Computed values

At the r²SCAN level, Ag2B2SeTe3 (C2, #5) shows a calculated energy band gap of 1.36 eV.
According to r²SCAN, ZnPd2Hf (P63/mmc, #194) has a calculated energy band gap of 0.00 eV.
When IrTiSb (F-43m) is measured, the optical gap is 2.4 eV (diffuse reflectance). At the HSE level, half-Heusler IrTiSb shows a calculated energy band gap of 1.73 eV.
According to DD-r²SCANH, Zn2PbCs2Se3S (Cm, #8) has a calculated energy band gap of 2.63 eV.
According to HSE12s, Mo2PtRh (Pmm2) has a calculated energy band gap of 0.00 eV.
According to WC, WBaSe4 (I41/amd, #141) (-1% (001) biaxial strain) has a calculated energy band gap of 0.92 eV.
At the HSE level, SnPbNa2Cl6 (R3, #146) shows a calculated energy band gap of 4.23 eV.
In experiments on GaN (P63mc), the band gap is 3.42 eV (wurtzite, 300 K). At the GGA-PBEsol level, wurtzite GaN (P63mc) shows a calculated energy band gap of 1.90 eV.
At the BEEF-vdW level, SnGe3Te4 (P3m1, #156) shows a calculated energy band gap of 0.20 eV.
According to HISS, AgBSe2 (C2/m) has a calculated energy band gap of 0.00 eV.
According to r²SCAN, Sn7Se2Te5 (C2/m) (on the lattice of Pb7Se2Te5) (remark: doubtful: the gap is so narrow that the bands may be crossed or inverted) has a calculated energy band gap of 0.12 eV.
At the GGA-PBEsol level, NbTiSi2As2 (P4mm, #99) shows a calculated energy band gap of 0.00 eV.
According to TPSS, Nb2CSTe (Cm, #8) has a calculated energy band gap of 0.00 eV.
At the HSE level, Hg6SSe4Te (P3m1) (on the lattice of Cd6SSe4Te) shows a calculated energy band gap of 0.00 eV.
Experimentally, unstrained InAs (phase not stated) has a band gap of 0.36 eV (300 K, thermal band gap). At the HSE level, rock-salt indium monoarsenide (at the lattice parameters of InP) shows a calculated energy band gap of 0.00 eV.
According to r²SCAN, BaSrNb2O6 (Fm-3m) (at 10 GPa) has a calculated energy band gap of 0.00 eV.
Measurements on unstrained Mg3Sb2 (hexagonal, P-3m1) find a band gap of 0.82 eV. According to HSE, Mg3Sb2 (P-3m1) (+1.5% uniaxial strain along [0001]) has a calculated energy band gap of 0.64 eV.
At the GGA-PBEsol level, ZnBeTe2 (R3m, #160) (+2.4% (0001) biaxial strain) shows a calculated energy band gap of 1.83 eV.
According to HSE, GaTi2LaC (P4/mmm, #123) has a calculated energy band gap of 0.00 eV.
Experimentally, unstrained YCuTe2 (low-temperature trigonal, P-3m1) has a band gap of 0.6 eV (ceramic). According to r²SCAN+SOC, YCuTe2 (I-42d, #122) (at the lattice parameters of CuInTe2) has a calculated energy band gap of 1.20 eV.
Experimentally, MgO (rock-salt, Fm-3m) has a band gap of 7.8 eV (approximate). According to HSE, MgO (P42/mnm) has a calculated energy band gap of 5.12 eV.
According to optB86b-vdW, Zn3HgCd2Se6 (P3m1, #156) (at the lattice parameters of Cd2HgZn3S6) has a calculated energy band gap of 0.50 eV.
In experiments on unstrained Nb2O5 (amorphous), the band gap is 3.4 eV. According to GLLB-SC, R-diniobium pentoxide (C2/m, #12) (uniaxially strained by -1% along [010]) has a calculated energy band gap of 4.63 eV.
At the r²SCAN level, NbHfSe4 (P2/m, #10) shows a calculated energy band gap of 0.00 eV.